Simulation summary

Crystal	Symmetry	System	Functional	Calculated energy gap [eV]	experimental value
hexagonal GaSi₅	P6̄m2	-	HSE12s	0.00	-
monoclinic ScSbF₆	C2/m	-	hybrid DFT (HSE06)	5.75	-
hexagonal CdBaOSe	P6₃mc	-0.75% isotropic strain within the (0001) plane	DD-PBE0	2.97	-
rhombohedral CuLuO₂	R3̄m	-	B3PW91	4.25	-
trigonal Al₂GaN₃	P3̄m1	+1% strain applied along the [112̄0] axis	hybrid DFT (HSE06)	4.13	Al2GaN3 (alloy, P63mc): band gap = 4.87 eV (film, optical transmittance and reflectance)
monoclinic Al₂In₂N₃P	Cm	+0.5% strain applied along the [001] axis	HSE03	0.37	-
hexagonal Ti₃W₂C₅	P6̄m2	-	OFR2	0.00	-
rhombohedral Mo₂VTiO₆	R3	-	GAM	0.00	-
monoclinic InAlAg₂O₄	C2/m	-	DD-RSH-CAM	2.79	-
monoclinic BiInSe₂Te	Cm	-	DFT (LDA)	0.24	-
TiSi2-type Al₂Ru	-	+0.75% strain applied along the [010] axis	HISS	0.76	unstrained Al2Ru (Fddd): band gap = 0.3 eV (polycrystal, 95% dense, Arrhenius fit of resistivity above 500 K)
hexagonal ZrAlSiN	P6₃mc	-	hybrid DFT (HSE06)	0.00	-
rhombohedral H₆O₂ICl	R3m	-	sX-LDA	5.21	-
zinc-blende InP	F-43m	-	DFT (PBEsol)	0.57	band gap = 1.35 eV (cubic (-43m))
ZrSn2	I4/mcm	on the lattice of NbSn2	hybrid DFT (HSE06)	0.00	-
Mg2ZnO3	I4/mmm	-2.4% uniaxial strain along [110]	PBE0	4.99	-
monoclinic Al₂Ca₃As₄	C2/c	-1.2% isotropic strain within the (010) plane	DSH	1.83	-
rhombohedral ZnCuSr₂	R3m	-	rVV10	0.00	-
tetragonal SnZrBa₂O₆	I4/m	-	r2SCAN-L	4.44	BaZr0.5Sn0.5O3 (alloy, Pm-3m): band gap = 4.2 eV (UV-vis diffuse reflectance at room temperature)
rhombohedral BiSnInAu₃	R3	under +5.4% shear between [112̄0] and [11̄00]	DFT (r2SCAN)	0.00	-
triclinic CdZn₃Mg₂S₂Se₄	P1	(100) biaxial strain, ε_∥ = -4.5%, ε_⊥ = 0	DFT (r2SCAN)	2.58	-
trigonal Zr₆C₂N	P3̄1m	-	DFT (r2SCAN)	0.00	-
orthorhombic Hf₂O	Pnnm	-	N12	0.00	-
tetragonal AlZnTa	P4/nmm	constrained to the TaAuAl lattice	DFT (r2SCAN)	0.00	-